{"formula": "WMoS2Se2", "sg": "Pm", "case": "-3% biaxial strain in the (001) plane", "xc": "GFN1-xTB (tight binding)", "remark": "doubtful: it relaxed to a cell whose proportions differ from the given one's by over 8%", "cell volume per atom [Å³ per atom]": 17.1}
{"formula": "monoclinic In2Ge2O7", "xc": "PET-OMAD-S (machine-learned potential)", "cell volume per atom [Å³ per atom]": 13.0, "observed": "volume = 12.54 Å³/atom (diffraction)"}
{"formula": "ScAlN2", "sg": "P4/mmm", "xc": "r²SCAN", "cell volume per atom [Å³ per atom]": 10.1}
{"formula": "orthorhombic ruthenium nickel silicide RuNi3Si8", "sg": "Cmmm", "xc": "PET-OMat-S (machine-learned potential)", "cell volume per atom [Å³ per atom]": 13.8}